Calculations on MnZrO3 [R3c, no. 161] (biaxially strained by -1% in the (0001) plane) with PBE yield a volume of 12.2 Å³ per atom.
Calculations on Sn2HfSiO8 [P2] with r2SCAN yield a volume of 10.8 Å³ per atom.
With LDA, we obtain for ordered Ga0.5In0.5As0.5Sb0.5 [P3m1, no. 156] a volume of 27.6 Å³ per atom.
Calculations on Na4CuPdF8 [P-1, no. 2] (biaxially strained by -1.2% in the (001) plane) with MACE-MPA-0+D3(BJ) (machine-learned potential) yield a volume of 12.8 Å³ per atom.
Calculations on LiAgAl2Si2 [P-3m1, no. 164] with PBE yield a volume of 17.8 Å³ per atom.
With PBEsol, we obtain for PtNiSi2 [Pmn2_1, no. 31] a volume of 13.4 Å³ per atom.
Calculations on HfNiGeSi [Pmn2_1, no. 31] (biaxially strained by +2.4% in the (010) plane) with SevenNet-0 (machine-learned potential) (remark: doubtful: it relaxed to a cell whose proportions differ from the given one's by over 8%) yield a volume of 16.0 Å³ per atom.
When Al2ZnO4 (Fd-3m) is measured, the volume is 9.44 Å³/atom (diffraction). Calculations on Al2ZnO4 [R3m, no. 160] with rigid-ion Morse (force field) yield a volume of 9.6 Å³ per atom.
Experiment gives CaMgC2O6 (R-3) a volume of 10.69 Å³/atom (diffraction). Calculations on dolomite (CaMgC2O6) with MACE-MPA-0 (machine-learned potential) yield a volume of 11.0 Å³ per atom.
Calculations on HfSnSe4 [P3m1, no. 156] (at a pressure of 1.5 GPa) with PBE+D3(BJ) yield a volume of 24.2 Å³ per atom.
With PBE+D3(BJ), we obtain for Zn2SbI [P3m1] a volume of 30.9 Å³ per atom.
Calculations on SiGe [Amm2] with PBE+SOC yield a volume of 22.1 Å³ per atom.
Calculations on PbZnSSe [P3m1] (at 2 GPa) with vdW-DF2 yield a volume of 29.6 Å³ per atom.
In experiments on unstrained VC (Fm-3m), the volume is 9.14 Å³/atom (diffraction). With PBEsol, we obtain for WC-type VC (biaxially strained by -2% in the (0001) plane) a volume of 8.8 Å³ per atom.
Calculations on La2ScAlO6 [C2/m, no. 12] with PBEsol yield a volume of 11.9 Å³ per atom.
With PBE, we obtain for ScInGaN3 [P3m1, no. 156] a volume of 11.6 Å³ per atom.
With MACE-MPA-0 (machine-learned potential), we obtain for Fe7Co [P2/m, no. 10] (biaxially strained by +1.6% in the (100) plane) a volume of 12.1 Å³ per atom.
With PBEsol, we obtain for KLaZr2O6 [Amm2, no. 38] a volume of 14.0 Å³ per atom.
Calculations on WCrGe2Si2 [Amm2, no. 38] (biaxially strained by +3% in the (001) plane) with r2SCAN+SOC yield a volume of 14.2 Å³ per atom.
Calculations on ordered In1.5Ga0.5O3 [R-3, no. 148] (R-3-ordered, unlike-pair fraction 12%) with r2SCAN+D3(BJ)-ATM yield a volume of 11.9 Å³ per atom.
Calculations on TaNbCN [P-6, no. 174] ([0001] axis strained uniaxially by +2%) with PET-OMat-S (machine-learned potential) yield a volume of 12.1 Å³ per atom.
With PBE, we obtain for ordered GaAs0.25Sb0.75 [Amm2, no. 38] ([010] axis strained uniaxially by -1%) a volume of 28.3 Å³ per atom.
Calculations on Pb2HfTiO6 [Pmm2] with PBEsol yield a volume of 13.4 Å³ per atom.
Calculations on Ba2SnTiO6 [Fm-3m, no. 225] (biaxially strained by +2% in the (001) plane) with PBE yield a volume of 14.1 Å³ per atom.
With MACE-MPA-0+D3(BJ) (machine-learned potential), we obtain for AlBN2 [P-6m2, no. 187] a volume of 11.3 Å³ per atom.
Calculations on PbHg2SSe2 [P-3m1, no. 164] with PET-OMAD-S (machine-learned potential) yield a volume of 23.5 Å³ per atom.
With PBE, we obtain for VOSe [Cmmm, no. 65] a volume of 14.7 Å³ per atom.
Experimentally, unstrained Rb2SbBr6 (I41/amd) has a volume of 34.54 Å³/atom (diffraction). Calculations on Rb2SbBr6 [Fm-3m] (-1% biaxial strain in the (001) plane) with PBEsol yield a volume of 32.9 Å³ per atom.
With PET-OMat-S (machine-learned potential), we obtain for PdIrSi [P-62m, no. 189] a volume of 14.5 Å³ per atom.
With PBE, we obtain for PtOS [Cmmm, no. 65] a volume of 14.8 Å³ per atom.
With PBEsol, we obtain for ordered InSb0.25P0.75 [P-43m, no. 215] (biaxially strained by +3% in the (001) plane) a volume of 28.2 Å³ per atom.
With vdW-DF-cx, we obtain for TaHfSe4 [P-6m2] a volume of 22.3 Å³ per atom.